| Crystal | Space group | System | Functional | Remark | Result | experiment |
|---|---|---|---|---|---|---|
| trigonal PtSnS₃Se | P3m1 | (0001) in-plane biaxial strain of -1.6% | PBE+D3(BJ) | - | average volume per atom 21 Å³ per atom | - |
| trigonal ordered PbZnS₁.₅Se₀.₅ | P3m1 | - | DFT (PBEsol) | - | average volume per atom 26 Å³ per atom | - |
| trigonal MnNbP₂ (manganese niobium phosphide) | P-3m1 | at 4.5 GPa | AM05 | - | net spin moment 0.4 μB/atom | - |
| monoclinic YScTa₂O₈ (yttrium scandium tantalum oxide) | P2 | +1.6% (001) biaxial strain, out-of-plane dimension fixed | DFT (PBE) | doubtful | effective mass of electrons 2.70 m_e | - |
| TiNbCu2 | Pmm2 | at 2 GPa | DFT (PBE) | - | D(E) averaged from about 0.2 eV below to about 0.2 eV above EF 0.725 states/eV per atom; average Fermi velocity 3.807 10⁵ m/s | - |
| Hg5SeTe4 | R3m | - | Stillinger-Weber (force field) | - | average volume per atom 33 Å³ per atom | - |
| orthorhombic Pb₃SnTi₂O₉ (lead tin titanium oxide) | Cmmm | - | DFT (PBEsol) | doubtful | effective mass of electrons 1.17 m_e | - |
| tetragonal LaBiGa₂S₆ (lanthanum bismuth gallium sulfide) | P4/mmm | - | DFT (PBEsol) | - | crystal density 5.479 g/cm^3; average nearest-neighbor distance 2.536 angstrom; cell parameter a 4.689 angstrom; lattice parameter c 9.371 angstrom; mean bond length between the Bi site and its 12 nearest neighbours 3.306 angstrom | - |
| Sc2TaNbO8 | P2 | - | optB88-vdW | - | calculated band gap 3.6 eV | - |
| rock-salt GaN | - | - | PBE+D3 | - | E_f -0.1 eV/atom | GaN (P63mc): formation enthalpy = -160 kJ/mol, or -0.81 eV/atom (298 K, thermochemical tables) |
| tetragonal ScMgSe₂I | I-4m2 | at 4.5 GPa | HSE03 | - | calculated direct band gap 2.507 eV | - |
| ZrSeTe | - | isolated sheet, in-plane strain: +2%, biaxial | DFT (PBE) | doubtful: the gap is so narrow that the bands may be crossed or inverted | calculated direct band gap 0.499 eV | - |